DFT results

When Ag3 In2 Sn1 in P4/mmm is calculated with LDA, the wavenumber of the lowest-lying optical phonon at the Brillouin zone centre (negative if imaginary) is 18.44 cm-1.
We ran PBE on B2 YZn in Pm-3m and found that its DOS near E_F (about ±0.2 eV) is 1.129 states/eV per atom, its ⟨v_F⟩ is 3.041 10⁵ m/s, its modulus of rigidity (Hill average) is 33.20 GPa, its aggregate Young's modulus Y (VRH) is 84.26 GPa, its C11 is 90.28 GPa and its C12 is 45.99 GPa. As measured, it has a C11 of 99.7 GPa (single crystal, single-crystal measurement) and a C12 of 46.5 GPa (single crystal, single-crystal measurement).
We ran r2SCAN on L12 CoNi3 in Pm-3m and found that its DOS near E_F (about ±0.2 eV) is 1.445 states/eV per atom, its ⟨v_F⟩ is 2.401 10⁵ m/s, its spin polarization around the Fermi energy is -82.82 %, its maximum local spin moment is 1.982 μB and its relative energy vs. the R-3m polymorph is 23.01 meV atom⁻¹. Experiment gives CoNi3 (Fm-3m) an ordered moment of 1.9 μB (for Co, neutron diffraction).
We ran PBE+D3(BJ) on ordered Cd0.5Hg0.5S in P-4m2 and found that its atomic volume is 25.7 A^3/atom.
When O6 Pt1 Sr2 Te1 in I4/m is calculated with SevenNet-l3i5 (machine-learned potential), the atomic volume is 13.9 A^3/atom.
When Hf1 O6 Pb2 Ta1 in P4/mmm is calculated with LDA, the calculated density is 10.88 g/cm³, the average nearest-neighbour interatomic distance is 2.173 Å, the unit cell dimension a is 4.049 Å, the lattice constant c is 8.097 Å and the mean distance between the tantalum site and the 6 closest atoms is 2.010 Å.
We ran PBEsol on C2 Rh6 Sc1 Te2 in Pm and found that its DOS near E_F (about ±0.4 eV) is 0.599 states/eV per atom.
When Cr1 Fe1 Li2 O4 in I-4m2 is calculated with PBEsol (remark: doubtful: it includes the strain energy of another functional's geometry), the formation enthalpy is -1.89 eV atom⁻¹.